Calculated properties

1T-lithium vanadium disulfide by r²SCAN (remark: doubtful) → DOS within ~0.2 eV of EF 0.437 states/eV per atom, average electron speed at the Fermi level 2.977 10⁵ m/s
κ-Fe3AlC (space group Pm-3m), +1.5% uniaxial strain along [001] by PET-OMat-S (machine-learned potential) → strain energy 2.834 meV atom⁻¹, longitudinal stress in uniaxial tension (+) or compression (−) 5.724 GPa
orthorhombic Na9Ga4 (space group Cmcm), -1.5% biaxial strain parallel to (001) by r²SCAN → strain energy 1.858 meV atom⁻¹, average of the two in-plane principal stresses (tension taken as positive) -0.761 GPa
Al4Se3S (space group P-6m2) by r2SCAN+rVV10 → calculated minimum vertical band gap 2.673 eV
Li2InPb (space group Fm-3m), +3% biaxial strain in the (001) plane by r²SCAN → ρ_calc 6.616 g cm⁻³, average nearest-neighbor distance ⟨dNN⟩ 3.016 angstrom
6H-silicon carbide, at 12 GPa, starting from the P63mc structure (form 2) by GGA-PBEsol → lowest optical-branch frequency at the BZ center (negative for an imaginary mode) 139.6 1/cm, relative permittivity εr (electronic contribution, averaged over directions) 7.054; vs experimental value: SiC (6H, P63mc) at ambient pressure: electronic permittivity 6.7 (300 K)
rhombohedral InBSb2 (space group R3m) by DFT-LDA → DOS within ~0.2 eV of EF 0.196 states/eV per atom, average electron speed at the Fermi level 4.734 10⁵ m/s
orthorhombic Ca2ZnO3 (space group Immm), +3.6% biaxial strain parallel to (001) by HSE06@PBE → calculated band gap 3.77 eV
orthorhombic iron(II) disulfide, uniaxial strain ∥ [001]: -0.8% by PET-MAD-S 1.6+D3(BJ) (machine-learned potential) → volume 13.2 Å3/atom; vs experimental value: unstrained FeS2 (Pnnm): volume 13.61 Å³/atom (diffraction)
trigonal lanthanum scandate (LaScO3) (space group P3m1) by SevenNet-0 (machine-learned potential) → volume 14.3 Å3/atom; vs experimental value: LaScO3 (Pnma): volume 13.31 Å³/atom (diffraction)
tetragonal SnWO5 (space group I4mm) by HSE06@PBE → calculated band gap 4.03 eV
trigonal In5ScN6 (space group P31m) by GFN1-xTB (tight binding) → elastic tensor component C44 18.47 GPa, Poisson's ratio νH in the Hill approximation 0.347, longitudinal sound velocity vl (polycrystalline) 4.178 km s⁻¹, S-wave velocity of the polycrystalline material 2.021 km s⁻¹, ΘD (elastic) 276.7 K
hexagonal zirconium mononitride (ZrN) (space group P63/mmc), +3% biaxial strain parallel to (0001) by PET-MAD-S 1.6 (machine-learned potential) → volume 12.6 Å3/atom; vs experimental value: unstrained ZrN (Fm-3m): volume 11.99 Å³/atom (diffraction)
trigonal InGaAlN3 (space group P3m1), uniaxial strain ∥ [0001]: +2.4% by PET-MAD-S 1.6 (machine-learned potential) → volume 12.6 Å3/atom
beta1-NiZn by rSCAN → DOS within ~0.2 eV of EF 0.285 states/eV per atom, average electron speed at the Fermi level 8.191 10⁵ m/s
trigonal ZrTaNb2N4 (space group P3m1) by AM05 → DOS within ~0.2 eV of EF 0.201 states/eV per atom